[HSE] rhombohedral Mg2ScAlO5 in #160: calculated smallest direct gap = 5.71 eV
[HSE] SrTa2O6 in P4/mmm: calculated smallest direct gap = 4.23 eV [measured: SrTa2O6 (orthorhombic, Pnma): band gap = 4.4 eV]
[HSE] monoclinic Na2LiCuMg2Te4 in #12: calculated smallest direct gap = 2.74 eV, calculated band gap with SOC = 2.49 eV
[r²SCAN+rVV10] orthorhombic PaOI3 in #63: calculated smallest direct gap = 1.30 eV
[HSE] monoclinic BiHgO2Cl in #15: calculated smallest direct gap = 3.31 eV
[HSE] orthorhombic CuZnTaTe4 in #23: calculated smallest direct gap = 2.11 eV, calculated band gap with SOC = 1.65 eV
[HSE] Ca3V2O8 in I4122: calculated smallest direct gap = 4.86 eV [measured: Ca3V2O8 (R3c): band gap = 3.55 eV (powder, UV-vis diffuse reflectance)]
[r²SCAN] monoclinic CaCe4N6 in #12: calculated smallest direct gap = 1.41 eV
[HSE] orthorhombic La3GaO6 in #36: calculated smallest direct gap = 5.65 eV, theoretical density = 6.15 g/cc, formation energy with respect to competing phases = 2 meV per atom
[HSE] rhombohedral RbBaZrNbO6 in #166: calculated smallest direct gap = 3.77 eV
[HSE] wurtzite MgTe: calculated smallest direct gap = 3.36 eV, calculated band gap with SOC = 3.08 eV [measured: band gap = 3.49 eV (β, wurtzite, direct)]
[HSE] K2Au2TiTe4 in I222: calculated smallest direct gap = 1.39 eV
[HSE] tetragonal RbSrAuTe in #123: calculated smallest direct gap = 2.38 eV
[HSE] monoclinic OsSbO4 in #15: calculated smallest direct gap = 1.35 eV
[HSE] monoclinic Ca3N2 in #12: calculated smallest direct gap = 2.13 eV [measured: Ca3N2 (α, anti-bixbyite, Ia-3): band gap = 1.55 eV]
[HSE] tetragonal SrPrAlO4 in #107 (remark: 4f levels left out): calculated smallest direct gap = 4.91 eV
[HSE] CsVN2 in Fd-3m: calculated smallest direct gap = 1.30 eV
[HSE] rhombohedral Bi6UO12 in #148: calculated smallest direct gap = 3.33 eV
[HSE] rhombohedral TlCrS2 in #166: calculated smallest direct gap = 1.68 eV
[HSE] orthorhombic Cs2UO4 in #55: calculated smallest direct gap = 4.09 eV
[HSE] AgCu2VTe4 in P-42m: calculated smallest direct gap = 1.31 eV
[HSE] tetragonal AgInTe2 in #122: calculated smallest direct gap = 0.99 eV [measured: smallest direct gap = 1.12 eV (300 K, absorption)]
[HSE] hexagonal Ca3MnN3 in #176: calculated smallest direct gap = 1.41 eV, theoretical density = 3.24 g/cc, formation energy with respect to competing phases = 19 meV per atom
[HSE] monoclinic Ca5Mg4V6O24 in #5: calculated smallest direct gap = 4.97 eV, theoretical density = 3.23 g/cc, formation energy with respect to competing phases = 32 meV per atom [measured: Ca5Mg4V6O24 (Ia-3d): optical gap = 2.59 eV (powder, undoped, UV-vis diffuse reflectance)]
[HSE] orthorhombic GaSbO4 in #30: calculated smallest direct gap = 3.30 eV, calculated band gap with SOC = 3.30 eV
[HSE] monoclinic K7Tl3Hg9MoS20 in #5: calculated smallest direct gap = 1.96 eV
[HSE] KSi25P5 in Imm2: calculated smallest direct gap = 0.65 eV
[HSE] SrCa2Br2F4 in I4/mmm: calculated smallest direct gap = 6.04 eV
[HSE] tetragonal Li6MgTe4 in #137: calculated smallest direct gap = 3.34 eV
[HSEsol] rhombohedral ordered GeTe0.5Se0.5 in #160: calculated smallest direct gap = 0.79 eV, calculated band gap with SOC = 0.55 eV, theoretical density = 5.99 g/cc, formation energy with respect to competing phases = 42 meV per atom
[HSE] rhombohedral CaAl2As2 in #166: calculated smallest direct gap = 1.66 eV, calculated band gap with SOC = 0.72 eV
[HSE] SrMgSi2S6 in I4/mcm: calculated smallest direct gap = 4.00 eV